Rb2TeS2 (Cmc21), (001)-plane biaxial strain: +1%
functional: PET-OMAD-S+D3(BJ) (machine-learned potential)
volume per atom: 29 Å³/atom

Si5C3 (R3m), +1% axial strain in the [0001] direction
functional: DFT (PBEsol)
volume per atom: 12 Å³/atom

GaAlB2N4 (R3m), external pressure of 6 GPa
functional: DFT (PBEsol)
volume per atom: 8 Å³/atom

Cu3AlGa2O6 (C2/m)
functional: MS-PBEl
volume per atom: 11 Å³/atom

PbBeZn2S4 (P3m1)
functional: PET-OMat-S (machine-learned potential)
volume per atom: 22 Å³/atom

ScRuNiSn (F-43m)
functional: WC
volume per atom: 16 Å³/atom

Rb4ClBr3 (Pm-3m), -2.4% uniaxial strain along [110]
functional: hybrid DFT (HSE06)
volume per atom: 41 Å³/atom

NaAuBaSe2 (P2/c)
functional: OFR2
volume per atom: 29 Å³/atom

Ti2Ge3C5 (R3m)
functional: PET-OMAD-S (machine-learned potential)
volume per atom: 12 Å³/atom

spinel magnesium orthosilicate, (110)-plane biaxial strain: +1%
functional: rigid-ion Morse (force field)
volume per atom: 10 Å³/atom
lab value: unstrained Mg2SiO4 (Fd-3m): volume = 9.36 Å³/atom (diffraction)

Au5Ni (P4/mmm)
functional: DFT (PBEsol)
volume per atom: 16 Å³/atom

In3AlAs4 (R3m), +0.8% uniaxial strain along [11-20]
functional: DFT (r2SCAN)
volume per atom: 27 Å³/atom